Simulation summary

- Mg3ZnTe4 [P-43m]: r²SCAN+rVV10 crystal density 4.20 g/cc, energy relative to the most stable decomposition products 15 meV per atom, cohesive energy per atom 3.03 eV per atom
- YWO4 [Cmmm]: r²SCAN+U min. optical phonon freq. 60 cm^-1
- C49 ZrSi2: DFT-r2SCAN crystal density 4.87 g/cc, energy relative to the most stable decomposition products -4 meV per atom, cohesive energy per atom 5.67 eV per atom, Fermi-level density of states 0.21 per eV per atom [observed: density 4.88 g/cm³ (orthorhombic)]
- (331) full-Heusler Co2MnAl surface: DFT-r2SCAN surface energy 2.55 J m⁻²
- InGa3O6 [Cm]: DFT-r2SCAN shear modulus μ 56 GPa, Young's modulus E 141 GPa
- Li2SbF5 [Cm]: DFT-r2SCAN highest hole effective mass in any crystal direction 3.92 m₀, energy separation between the highest and second-highest valence bands at the VBM k-point 2.19 eV, minimum splitting between the top two valence bands near the VBM 2.06 eV, energy separation between the VBM and the opposite-spin valence band edge 0.00 eV
- SrMnO2I [Cmcm], temperature: 300, mass of: I, mass: 35.5: Boltzmann equation in r²SCAN+U, with I's mass set to 35.5 (remark: without scattering by spins) average lattice thermal conductivity at 300 K (BTE, r2SCAN+U) with the atomic mass of one element changed 5.23 W m⁻¹ K⁻¹, lattice thermal conductivity along the most conductive direction at 300 K from the Boltzmann transport equation (r2SCAN+U, atomic mass of one element changed) 9.30 W m⁻¹ K⁻¹, lattice thermal conductivity along the least conductive direction at 300 K (BTE, r2SCAN+U, atomic mass of one element modified) 1.49 W m⁻¹ K⁻¹, r²SCAN+U Boltzmann-transport phonon thermal conductivity anisotropy factor (maximum/minimum) at 300 K with one element's atomic mass altered 6.26, average isotopically pure lattice thermal conductivity at 300 K (BTE, r2SCAN+U, atomic mass of one element modified) 5.24 W m⁻¹ K⁻¹, a-axis lattice thermal conductivity at 300 K (BTE, r2SCAN+U, atomic mass of one element modified) 4.91 W m⁻¹ K⁻¹
- (132) Ti3GaO surface [Cmcm]: DFT-r2SCAN vacuum work function 3.78 eV
- (210) ScNiCu surface [Pnma], non-spin-polarized: DFT-r2SCAN vacuum work function 3.92 eV
- YRh4Ge2 [Pnma], (211) surface: DFT-r2SCAN surface energy 1.79 J m⁻²
- warwickite MgScO(BO3): DFT-r2SCAN K_0 145 GPa
- Gd7Pt2Te2 [Imm2]: DFT-r2SCAN (remark: the magnetic order is undecided) magnetic moment 0.00 μ_B/atom
- MgZn4Te5 [P3m1], (11-20) surface: r²SCAN+rVV10 surface energy 0.39 J m⁻²
- Cu2CdSnTe2S2 [Fmm2]: DFT-r2SCAN (remark: without scattering by electrons) κ_L along a at 300 K (BTE, r2SCAN) 4.19 W m⁻¹ K⁻¹, lattice thermal cond. κ_latt ∥ b (T = 300 K, r2SCAN, Boltzmann eq.) 3.65 W m⁻¹ K⁻¹, κ_ph ∥ c (300 K, BTE, r2SCAN) 2.84 W m⁻¹ K⁻¹, κ_L (avg., isotopically pure, 300 K, r2SCAN-BTE) 3.59 W m⁻¹ K⁻¹, highest principal lattice thermal conductivity (LTC) at 300 K from an r2SCAN phonon BTE calculation 4.19 W m⁻¹ K⁻¹
- Ti5Nb3 [P4/mmm]: DFT-r2SCAN magnetic moment 0.00 μ_B/atom
- Ti2VO4 [Imma]: DFT-r2SCAN magnetic moment 0.14 μ_B/atom
- Mg2HgCdSe4 [I-42m], temperature: 300: DFT-HSE06 largest principal value of the lattice thermal conductivity tensor at 300 K (HSE06, phonon BTE) 3.23 W m⁻¹ K⁻¹, isotropic average of κ_l at 300 K in the absence of isotopic disorder (HSE06 Boltzmann transport calculation) 2.90 W m⁻¹ K⁻¹, 4ph share of the total scattering rate of heat-carrying phonons at 300 K (HSE06 phonon BTE) 21.8 %, phonon MFP at 50% of cumulative κ_L at 300 K from the HSE06 Boltzmann transport equation 50.9 nm, lattice thermal conductivity along the a axis at 300 K from the Boltzmann transport equation with HSE06 3.23 W m⁻¹ K⁻¹, κ_ph,b (300 K, HSE06 BTE) 3.23 W m⁻¹ K⁻¹
- hexagonal VSi2: optB86b-vdW cell volume per atom 12.7 Å³/atom [observed: volume 12.82 Å³/atom (diffraction)]
- ZrSeS [P21/m]: r²SCAN+rVV10 K_0 34 GPa
- PtIrTe3 [R-3m]: Ziman's formula (on r²SCAN's electron-phonon coupling, with PBEsol's spin-orbit correction) d ln ρ_e-ph/dT at T = 300 K (r2SCAN, SOC-corrected where applicable) 0.348 % per K
- Ga2TeS [P3m1]: DFT-HSE06 theoretical smallest valence-to-conduction band separation at the same k-point 2.42 eV, theoretical E_g^SOC 1.32 eV
- Mg4HgS5 [R3m]: DFT-r2SCAN κ_L along a at 300 K (BTE, r2SCAN) 9.06 W m⁻¹ K⁻¹, lattice thermal cond. κ_latt ∥ b (T = 300 K, r2SCAN, Boltzmann eq.) 9.06 W m⁻¹ K⁻¹, κ_ph ∥ c (300 K, BTE, r2SCAN) 1.19 W m⁻¹ K⁻¹, cutoff MFP giving half of the total lattice thermal conductivity at 300 K by the BTE with the r2SCAN meta-GGA 19.7 nm, κ_L (avg., isotopically pure, 300 K, r2SCAN-BTE) 6.67 W m⁻¹ K⁻¹, four-phonon scattering fraction for heat-carrying modes at 300 K from the Boltzmann transport equation with r2SCAN 19.8 %
- Cs2Cd2S3 [C2/m]: DFT-HSE06 theoretical smallest valence-to-conduction band separation at the same k-point 2.46 eV
- CeMgCu2 [P63/mmc]: DFT-r2SCAN formation energy from the elements -0.11 eV per atom